First-principles data

crystal	symmetry	case	functional	remark	result	lab value
Ruddlesden-Popper O<sub>4</sub>SnSr<sub>2</sub>	I4/mmm, No. 139	+2.4% biaxial strain in the (100) plane, other dimensions held	PBE	-	electron band mass 0.33 m₀	-
HSnPO3	-	sheet	HSE06@PBE	-	computed energy band gap 5.24 eV	-
CdO<sub>6</sub>Sn<sub>5</sub>	Pm, No. 6	on the lattice of Sn5ZnO6	r2SCAN+D3(BJ)	-	mean density of states in a window of roughly ±0.4 eV centred on E<sub>F</sub> 0.081 states/eV per atom	-
wurtzite GaP	P6<sub>3</sub>mc, No. 186	+1.2% uniaxial strain along [11-20]	vdW-DF-C09	-	E<sub>strained</sub> − E<sub>unstrained</sub> 1.233 meV atom⁻¹; uniaxial stress (tension positive) 1.499 GPa	-
TaW<sub>5</sub>	Cmmm, No. 65	-	MACE-MPA-0 (machine-learned potential)	-	average volume per atom 16.4 Å^3/atom	-
elpasolite Cs<sub>2</sub>F<sub>6</sub>NaY	-	-	PBE	-	a-axis lattice constant 9.189 Å; volumetric mass density 4.209 g/cm3; nearest-neighbor distance averaged over all atoms 2.425 Å	a = 9.075 Å (powder, diffraction)
Fe<sub>2</sub>MnNi<sub>3</sub>	Pmmm, No. 47	-3.6% biaxial strain in the (100) plane, other dimensions held	PET-OMat-S (machine-learned potential)	-	E<sub>strained</sub> − E<sub>unstrained</sub> 28.08 meV atom⁻¹; ⟨σ<sub>∥</sub>⟩ (tension positive) -8.325 GPa	-
PtNi3	R-3m	spins alternating (11-20) planes	PBEsol	doubtful	mean density of states in a window of roughly ±0.4 eV centred on E<sub>F</sub> 1.967 states/eV per atom	-
2H-AsGa	-	-	PBE+D4	-	average volume per atom 22.7 Å^3/atom	AsGa (F-43m): volume = 22.59 Å³/atom (diffraction)
GeRuTa	P4/nmm, No. 129	-	PBE	-	heat of formation -0.14 eV per atom	-
MgCdTe2	R3m	on the lattice of MgZnTe2	PBEsol	-	frequency of the lowest Γ-point optical mode (negative values denote imaginary frequencies) 13.18 cm⁻¹	-
GdTe<sub>2</sub>Y	P-6m2, No. 187	-	PBEsol	-	a-axis lattice constant 4.060 Å; lattice constant c 8.057 Å; volumetric mass density 7.238 g/cm3; nearest-neighbor distance averaged over all atoms 3.083 Å; shortest bond length from Te to its first coordination sphere 3.075 Å; maximum first-shell bond length around tellurium 3.106 Å	-